Computed values

Formula  Symmetry  System  observed  Functional  Result
SrMgAgSi₂  I4̄m2, tetragonal  -  -  HISS+SOC  cell volume per atom 21.1 Å3/atom
TaW4  R-3m  +2% biaxial strain in the (11-20) plane  -  r2SCAN+SOC  density of states N(E) averaged over approximately EF ± 0.2 eV 0.352 states/eV per atom; strain energy per atom 18.39 meV/atom; mean in-plane stress σ∥ (positive = tensile) 8.925 GPa
NaBiHf₂O₆  R3, rhombohedral  -  -  r2SCAN+D3(BJ)-ATM  electron band mass 0.58 m_0
γ-Mg₂GeO₄  -  -  volume 10.01 Å³/atom (diffraction)  r²SCAN  cell volume per atom 10.0 Å3/atom
Hf₂NbCN  R3m, rhombohedral  -  -  vdW-DF-cx  calculated bandgap energy 0.00 eV
Al4TeSe3At4  P1  -  -  r2SCAN+D3(BJ)  highest Γ-point phonon frequency of the simulation cell 407.3 1/cm; alloy formation enthalpy from the C2/m parent compounds AlSeAt and AlTeAt 5.825 meV/atom
GaScAl₃N₅  P1, triclinic  -  -  HSE06  crystal density 3.897 g/cc; ⟨dNN⟩ 1.917 Å; a-axis length 4.506 Å; b 5.481 Å; cell parameter along the c axis 5.510 Å; average bond length from Al to its 4 closest atoms 1.899 Å
Sc₂ZrTiIn₂  P3̄m1, trigonal  -  -  PET-OMat-S (machine-learned potential)  highest Γ-point phonon frequency of the simulation cell 224.6 1/cm; alloy formation enthalpy from the P63/mmc parent compounds ScZrIn and ScTiIn -10.59 meV/atom
Ag₃RhCu₆  Pm, monoclinic  -  -  PET-OMat-S (machine-learned potential)  B0 128 GPa
BaSrS₂O₈  R3̄, rhombohedral  at 5 GPa  -  r²SCAN  cell volume per atom 13.4 Å3/atom
NaLi2Se9  Imm2  -  -  PBEsol  E_form -0.38 eV per atom
Ga₅N₂As₂Sb  R3m, rhombohedral  -  -  vdW-DF-cx  cell volume per atom 19.7 Å3/atom
Sn6Si3Ge  R3m  +1% uniaxial strain along [11-20]  -  GFN1-xTB (tight binding)  cell volume per atom 28.9 Å3/atom
BaIrSiO₆  P312, trigonal  -  -  HSE06  B0 118 GPa
YPdP  P6₃/mmc, hexagonal  +3% biaxial strain in the (0001) plane  -  HISS  cell volume per atom 19.3 Å3/atom
pseudocubic Si3P4  P-43m  -  -  r²SCAN  electron band mass 0.38 m_0